First-principles data

Mg2Si (Fm-3m), +1.5% uniaxial strain along [001]
functional: PBEsol on HSE06 bands with spin–orbit coupling
remark: doubtful
direction-averaged hole drift mobility at 300 K: 184.7 cm² V⁻¹ s⁻¹
300 K mobility of holes in the loading direction: 165.8 cm² V⁻¹ s⁻¹
mean transverse hole mobility μ$_h$ (⊥ loading axis, T = 300 K): 194.1 cm² V⁻¹ s⁻¹
experimental value: unstrained Mg2Si (antifluorite, Fm-3m): hole mobility = 70 cm²/(V s) (298 K)

LaAgSb2 (P4/nmm)
functional: PBEsol
c$_{44}$: 39.32 GPa
Poisson's ratio (Voigt–Reuss–Hill average): 0.284
v$_L$ (polycrystal): 3.848 km s⁻¹
polycrystalline shear wave velocity: 2.114 km s⁻¹
Debye temperature derived from elastic moduli: 238.4 K
experimental value: Debye temperature = 260 K (layered tetragonal Sb-square-net structure, single crystal, calorimetric, relaxation calorimetry)

MoW2 (P-3m1), on the lattice of TiW2
functional: PBEsol
phonon-limited basal-plane resistivity at 300 K: 5.383 uOhm cm
c-axis electron-phonon resistivity at 300 K: 5.281 uOhm cm
electron-phonon coupling constant λ: 0.325
electron MFP at 300 K: 15.23 nm

BaMg$_2$Sb$_2$ (P$\bar{3}$m1)
functional: PBE+D3
average volume per atom: 32.2 Å³ per atom
experimental value: volume = 31.92 Å³/atom (diffraction)